DFT results

With DFT (PBEsol), we obtain for BaMgAu2Si2 (P-3m1) (remark: doubtful) a c-axis Drude plasma frequency of 3.806 eV and a product of resistivity and electron mean free path along the c direction of 18.94 10⁻¹⁶ Ω m².
Calculations on the Ti-Ta-Nb-Ir compound TiTaNbIr (No. 216) ((001) in-plane biaxial strain of -1%) with WC yield an electronic density of states near the Fermi level (within about 0.2 eV) of 0.729 states/eV per atom, a mean magnitude of the group velocity on the Fermi surface of 3.702 10⁵ m/s, a strain energy of 3.781 meV per atom and a ⟨σ_∥⟩ (tension positive) of -3.949 GPa.
With DFT-LDA, we obtain for NaAgAlF6 (sodium silver aluminum fluoride) (No. 5) an electronic density of states near the Fermi level (within about 0.2 eV) of 1.021 states/eV per atom.
Calculations on TiHf2NbC4 (titanium hafnium niobium carbide) (No. 25) with DFT (PBEsol) yield an elastic-constant Debye temperature T_D of 651.2 K.
With r²SCAN+D3(BJ), we obtain for Li2H6SO3 (Amm2) an average electron effective mass of 0.45 m0.
With DFT (PBEsol), we obtain for In4BPSb4 (R3m) a bulk modulus B of 51 GPa.
Calculations on the Zr-In-Al compound Zr6InAl (No. 200) with DFT (PBEsol) yield a Poisson's ratio (Hill) of 0.289, a polycrystalline P-wave velocity of 5.074 km/s, a polycrystalline shear wave velocity of 2.764 km/s and an elastic-constant Debye temperature T_D of 332.2 K.
Calculations on α-quartz GeO2 (P3121) (+3% biaxial strain in the (0001) plane) with DFT (PBEsol) yield a strain energy of 4.891 meV per atom and a ⟨σ_∥⟩ (tension positive) of 1.844 GPa.
With MACE-MPA-0 (machine-learned potential), we obtain for the Mg-Zr-Rh compound MgZr2Rh (No. 99) (at 3 GPa) a wavenumber of the lowest-lying optical phonon at the Brillouin zone centre (negative if imaginary) of 114.9 cm-1.
With HSE03, we obtain for Ir2LaB2N (No. 139) (uniaxially strained by -0.8% along [001]) (remark: without LO-TO splitting) a highest optical phonon frequency at Γ of 1124 cm-1.
Calculations on the Ca-Mg-Cu compound CaMg2Cu4 (No. 139) with DFT (r2SCAN) yield an E_form of -0.05 eV/atom.
Calculations on InB3P4 (No. 160) (at 10 GPa) with DFT-LDA yield a theoretical E_g of 0.00 eV.
Calculations on Sn2Se (P63/mmc) with hybrid DFT (HSE06) yield a wavenumber of the lowest-lying optical phonon at the Brillouin zone centre (negative if imaginary) of -58.43 cm-1.
With DFT (PBEsol), we obtain for the Ta-Ni-Ga compound TaNiGa (No. 216) a volume per atom of 15.2 Å³ per atom.
Calculations on CaPdF6 (Fm-3m) with DFT (r2SCAN) yield a volume per atom of 17.8 Å³ per atom. As measured, CaPdF6 (R-3) has a volume of 14.18 Å³/atom (diffraction).
With DFT-LDA, we obtain for PbGeSi4 (Cm) a theoretical E_g of 0.00 eV.